Simulation summary

Crystal  Symmetry  System  Method  Result  measured
rock-salt AlAs  No. 225  -  WC  energy of formation -0.24 eV per atom  AlAs (F-43m): formation enthalpy = -27.8 kcal/mol, or -0.603 eV/atom (298 K)
HfNb5Pd2  Immm  -  DFT (r2SCAN)  density of states within about 0.2 eV of the Fermi level 1.008 states/eV per atom  -
ZnMoN2  P63/mmc  -  DFT (r2SCAN)  lowest optical phonon at the zone centre (negative if imaginary) 71.72 cm⁻¹; mean lattice thermal conductivity at 300 K 14.63 W/(m K); lattice thermal conductivity across the c axis at 300 K 18.75 W/(m K); lattice thermal conductivity along the c axis at 300 K 6.401 W/(m K); mean lattice thermal conductivity at 300 K with a single isotope of each element 15.98 W/(m K)  -
fluorite-type PtAl2  Fm-3m  -2.4% uniaxial strain along [001]  OFR2  volume 16.9 Å³ per atom  unstrained PtAl2 (Fm-3m): volume = 17.20 Å³/atom (diffraction)